First-principles data

trigonal CNVW in P3m1 ([112̄0] axis strained uniaxially by +0.8%) was studied in r2SCAN+SOC, where its cell volume per atom equals 9.6 Å³ per atom.

monoclinic CGeSiSn in Cc (at 10 gigapascals) was studied in PET-MAD-S 1.6+D3(BJ) (machine-learned potential), where its cell volume per atom equals 16.3 Å³ per atom.

orthorhombic Ge₂SiSn in Pmm2 was studied in GFN1-xTB (tight binding), where its cell volume per atom equals 25.5 Å³ per atom.

B1 cadmium(II) oxide ([001] axis strained uniaxially by -2.4%) was studied in HSE06, where its cell volume per atom equals 12.9 Å³ per atom. When unstrained CdO (Fm-3m) is measured, the volume is 12.95 Å³/atom (diffraction).

Within LDA, Sn2TeSe4S2 in C2 is found to have a cell volume per atom of 24.3 Å³ per atom.

Within r²SCAN, orthorhombic HfO₈Si₂Sn in Cmm2 is found to have a cell volume per atom of 9.9 Å³ per atom.

tetragonal CdCo₂P₂ in I4/mmm was studied in r²SCAN, where its cell volume per atom equals 13.2 Å³ per atom.

monoclinic I₄KNaTl₂ in P2/m was studied in r²SCAN, where its cell volume per atom equals 41.7 Å³ per atom.

tetragonal Al₃Cu₃NbTa in P4mm ((001)-plane biaxial strain: +3%) was studied in HSE06, where its cell volume per atom equals 15.2 Å³ per atom.

monoclinic CuInMgS₂Te in Cm was studied in MACE-MPA-0 (machine-learned potential), where its cell volume per atom equals 25.4 Å³ per atom.

TaAg2Cu3 in P4mm (at 16 GPa) was studied in EAM (force field) (remark: doubtful: it relaxed to a cell whose proportions differ from the given one's by over 8%), where its cell volume per atom equals 13.3 Å³ per atom.

Within HSE06, orthorhombic CrNb₅ in Cmmm is found to have a cell volume per atom of 16.8 Å³ per atom.

Within Stillinger-Weber (force field), rhombohedral CdHgS₄Zn₂ in R3m is found to have a cell volume per atom of 22.2 Å³ per atom.

Within PET-OMat-S (machine-learned potential), indium(III) antimonide-IV in Cmcm ([100] axis strained uniaxially by -1.2%) is found to have a cell volume per atom of 29.1 Å³ per atom. Experiment gives unstrained InSb (F-43m) a volume of 33.98 Å³/atom (diffraction).

Ca2Co2BSi in Immm was studied in PBEsol, where its cell volume per atom equals 17.4 Å³ per atom.

chalcostibite copper antimony disulfide in Pnma was studied in r2SCAN+D3(BJ)-ATM, where its cell volume per atom equals 20.6 Å³ per atom. As measured, CuSbS2 (Pnma) has a volume of 20.69 Å³/atom (diffraction).

BiSbS2O6F2 in Pm was studied in optPBE-vdW, where its cell volume per atom equals 17.3 Å³ per atom.

Within r2SCANh, monoclinic Be₂Ge₂P₃Sb in C2 is found to have a cell volume per atom of 19.1 Å³ per atom.

Within r²SCAN, Zn3CdS2Se2 in Cm is found to have a cell volume per atom of 22.6 Å³ per atom.

Within HSE06+D3, monoclinic BrCl₂In in C2/m is found to have a cell volume per atom of 29.2 Å³ per atom.

Within PET-OMat-S (machine-learned potential), orthorhombic O₄SiSn in Cmmm is found to have a cell volume per atom of 10.2 Å³ per atom.

tetragonal cesium pentafluoroaluminate in P4/mmm was studied in LDA, where its cell volume per atom equals 18.7 Å³ per atom. In experiments on Cs2AlF5 (Pmn21), the volume is 19.29 Å³/atom (295 K, diffraction).

Within LDA, Cs2SeS2 in Cmc21 is found to have a cell volume per atom of 31.3 Å³ per atom.

hexagonal AsLaPt in P6̄m2 was studied in MACE-MPA-0 (machine-learned potential), where its cell volume per atom equals 22.9 Å³ per atom.

orthorhombic Ag₅Ni in Cmmm was studied in HSEsol, where its cell volume per atom equals 15.7 Å³ per atom.

Na3SeO4H in P-43m was studied in LDA, where its cell volume per atom equals 13.5 Å³ per atom.

XeF2 in I4/mmm was studied in LDA, where its cell volume per atom equals 18.3 Å³ per atom.

trigonal Bi₄S₇Sn in P3̄m1 was studied in LDA, where its cell volume per atom equals 24.2 Å³ per atom.

Within PBEsol, cubic Rh₂ScZr in Fm3̄m is found to have a cell volume per atom of 16.7 Å³ per atom.

Within PBEsol, tetragonal Ni₂PdSn in P4/mmm is found to have a cell volume per atom of 13.6 Å³ per atom.

rhombohedral MnMo₄ in R3̄m was studied in PET-OMat-S (machine-learned potential) (remark: not the ground state), where its cell volume per atom equals 14.9 Å³ per atom.

Within HSE06, triclinic AsGa₄In₂NP₄ in P1 ((100)-plane biaxial strain: +0.5%) is found to have a cell volume per atom of 20.7 Å³ per atom.